First-principles data

Q: What does r2SCAN meta-GGA give for Zr3C2As (space group P63/mmc, hexagonal)?
A: The density of states within about 0.4 eV of the Fermi energy is 0.305 states/eV per atom.

Task: estimate the DFT (PBEsol) result for CuIr2Hf3 (space group P4/mmm, tetragonal).
Answer: cell volume per atom 16.9 Å3/atom

Q: What does DFT (PBEsol) give for Mo6V (space group R-3m, rhombohedral)?
A: The compression modulus is 271 GPa.

Q: What does DFT (PBEsol) give for ordered FrRb2I0.5Br2.5 (space group C2/m, monoclinic)?
A: The compression modulus is 13 GPa.

Task: estimate the DFT (PBEsol) result for Mo3Ta3Sb2 (space group R32, rhombohedral) (on the lattice of V3Mo3Sb2).
Answer: density of states within about 0.2 eV of the Fermi energy 0.462 states/eV per atom

Task: estimate the DFT-LDA result for ordered Mg0.5Zn0.5O (space group R-3m, rhombohedral) (+0.8% uniaxial strain along [0001]).
Answer: cell volume per atom 9.2 Å3/atom

Q: What does DFT (PBEsol) give for ordered Ba0.25Sr0.75O (space group Pm-3m, cubic) (-1% biaxial strain in the (001) plane) (remark: without LO-TO splitting)?
A: The highest phonon wavenumber at q = 0 (without LO–TO splitting) is 303 cm^-1.

In the lab, unstrained Pd2LaAs2 (ThCr2Si2 type, collapsed tetragonal, I4/mmm) shows a band gap of 0 eV (a metal, no gap).
Q: What does DFT (PBEsol) give for ThCr2Si2-type Pd2LaAs2 (on the lattice of CaPd2As2)?
A: The calculated energy gap is 0.00 eV.

Q: What does EAM (force field) give for Pt8CuCo (space group Cmmm, orthorhombic)?
A: The isotropic aggregate V_S is 1.852 km/s and the Θ_D (elastic) is 257.2 K.

Task: estimate the WC result for Ni2Ti (space group Fd-3m, cubic).
Answer: enthalpy of formation -0.38 eV atom⁻¹

Experiment gives Al2O3 (R-3c) a band gap of 8.8 eV.
Task: estimate the HSE06 hybrid DFT result for θ-Al2O3 (space group C2/m).
Answer: calculated lowest direct bandgap 6.890 eV

Task: estimate the TM result for PtNb2 (space group I4/mcm, tetragonal).
Answer: cell volume per atom 17.5 Å3/atom

Task: estimate the rVV10 result for Sn6SiS2O6 (space group R3m, rhombohedral).
Answer: CBM effective mass 0.50 m_e

Task: estimate the optB88-vdW result for Zn2Au2LaBa (space group P-3m1, trigonal).
Answer: enthalpy of formation -0.69 eV atom⁻¹

Q: What does PBEsol+DMFT give for PdPt2Rh (space group P4/mmm, tetragonal)?
A: The highest long-lived on-site d-electron moment in the paramagnetic (PM) phase is 0.273 μB, the largest equal-time local magnetic moment of any d shell is 1.300 μB and the quasiparticle mass enhancement is 1.147.

Task: estimate the HSE06 hybrid DFT result for GaZr3C (space group Pm-3m, cubic).
Answer: frequency of the lowest Γ-point optical mode (negative values denote imaginary frequencies) 117.6 cm^-1

Task: estimate the DFT (PBEsol) result for Sn3GeSi2 (space group Imm2, orthorhombic).
Answer: compression modulus 57 GPa

Q: What does PET-OMat-S (machine-learned potential) give for NbMg2O3 (space group C2/m, monoclinic)?
A: The cell volume per atom is 10.4 Å3/atom.

Task: estimate the SCAN result for Al4Ti (space group I4/mmm, tetragonal).
Answer: density of states within about 0.2 eV of the Fermi energy 0.465 states/eV per atom

Q: What does r2SCAN meta-GGA give for strontium diphosphate (space group C2/m, monoclinic) (+2.25% shear strain between [001] and [010])?
A: The frequency of the lowest Γ-point optical mode (negative values denote imaginary frequencies) is 49.44 cm^-1, the mean high-frequency relative permittivity is 2.568 and the zero-frequency electronic refractive index (directional average) is 1.602.

Q: What does PBE0 give for GaInZnTe2Se2 (space group C2, monoclinic)?
A: The calculated energy gap is 2.19 eV.

Task: estimate the MACE-MPA-0 (machine-learned potential) result for SnCuTe2 (space group R-3m, rhombohedral).
Answer: Voigt–Reuss–Hill shear modulus 7.68 GPa, Young's modulus E in the Hill approximation 21.87 GPa, single-crystal elastic constant C11 56.90 GPa, single-crystal elastic constant C12 43.60 GPa, single-crystal elastic constant C13 38.01 GPa and single-crystal elastic constant C33 77.21 GPa

Task: estimate the PET-MAD-S 1.6 (machine-learned potential) result for CdAg4 (space group Immm, orthorhombic).
Answer: enthalpy of formation -0.02 eV atom⁻¹

Q: What does r2SCAN meta-GGA give for Ta3ZrGe2 (space group Fmm2, orthorhombic)?
A: The dimensionless electron–phonon coupling λ_el-ph is 0.448 and the 300 K electron mean free path is 4.026 nm.